We ran PBEsol on orthorhombic NiCoFe in Amm2, no. 38 (-1.5% (001) biaxial strain) and found that its total magnetic moment per atom is 1.53 μB/atom. Experimentally, unstrained Fe0.333Co0.333Ni0.333 (alloy, Fm-3m) has a saturation moment per atom of 1.702 μB (5 K, SQUID magnetometry). We ran PBEsol on hexagonal PtIr3Cu6 in P-6m2, no. 187 (+1.2% (0001) biaxial strain) and found that its atomic volume is 13.0 Å^3/atom. When δ2-MoN (pressure: 2.5 GPa) is calculated with PET-OMat-S (machine-learned potential), the atomic volume is 10.0 Å^3/atom. Experimentally, MoN (P63mc) at ambient pressure has a volume of 10.01 Å³/atom (diffraction). When Hg2ZnTe3 in C2 (+0.5% uniaxial strain along [100]) is calculated with PBE (remark: doubtful), the harmonic average of the effective mass of holes over crystal directions is 0.502 m₀.